dufrenoysite Pb2As2S5: calculated and measured properties

### Density
| source | value | notes |
|---|---|---|
| r²SCAN | 5.38 g/cm³ | calculated |
| r2SCAN+rVV10 | 5.63 g/cm³ | calculated |
| measured | 5.549 g/cm³ | dufrénoysite, natural mineral, specific gravity |
| measured | 5.53 g/cm³ | dufrenoysite, single crystal |
| measured | 5.553 g/cm³ | dufrénoysite, natural mineral, specific gravity |
| measured | 5.505 g/cm³ | dufrénoysite, artificial crystals, specific gravity |

### Volume
| source | value | notes |
|---|---|---|
| r²SCAN | 24.86 Å³/atom | calculated |
| r2SCAN+rVV10 | 23.76 Å³/atom | calculated |
| measured | 23.64 Å³/atom | diffraction |

### Band gap
| source | value | notes |
|---|---|---|
| HSE06 | 2.29 eV | calculated |
| r2SCAN+rVV10 | 1.86 eV | calculated |
| r²SCAN | 1.94 eV | calculated |
| measured | 1.64 eV | polycrystal |
| measured | 1.39 eV | - |